Computed values

BLYP gives cristobalite-type BPO4 (space group I-4) a formation energy of -2.30 eV/atom. HSE06, corrected for spin-orbit coupling gives gamma-CuI (space group F-43m) a calculated band gap of 2.38 eV. Measurements on CuI (F-43m) find a band gap of 2.94 eV (300 K, direct). BLYP gives LuAu2 (space group I4/mmm) a cell volume per atom of 21.6 Å^3/atom. evGW0 gives Li2O (space group Fm-3m) (at the r2SCAN geometry) a calculated band gap of 8.56 eV. Experimentally, it has a band gap of 8.0 eV. LDA predicts that Pd3Pb (space group Pm-3m) has a formation energy of -0.31 eV/atom. As measured, it has a formation enthalpy of -118 kJ/mol (give or take 0.032, by direct synthesis calorimetry). r2SCAN0 gives pyrope (Mg3Al2Si3O12) a shear modulus (isotropic average) of 98.5 GPa, a tensile modulus (isotropic) of 251 GPa, a ν (polycrystalline) of 0.273, a stiffness matrix element C11 of 318 GPa, a stiffness matrix element C12 of 118 GPa and a stiffness matrix element C13 of 118 GPa. In the lab, it shows a shear modulus of 90 GPa (garnet, 298 K), a Poisson's ratio of 0.27 (pyrope, 298 K), a C11 of 296.2 GPa (pyrope, garnet, single crystal, 298 K) and a C12 of 117 GPa (pyrope, garnet, single crystal, 298 K). rev-vdW-DF2 gives CuSiO3·H2O (space group R-3) a stiffness matrix element C33 of 159 GPa, a stiffness matrix element C44 of 38.8 GPa and a stiffness matrix element C66 of 38.7 GPa. revPBE+D3 predicts that AlB2-type ScB2 (space group P6/mmm) has a shear modulus (isotropic average) of 216 GPa, a tensile modulus (isotropic) of 479 GPa, a ν (polycrystalline) of 0.109, a stiffness matrix element C11 of 535 GPa, a stiffness matrix element C12 of 44.5 GPa and a stiffness matrix element C13 of 72.4 GPa. Measurements on it find a Young's modulus of 480 GPa (experiment quoted from Levchenko et al.).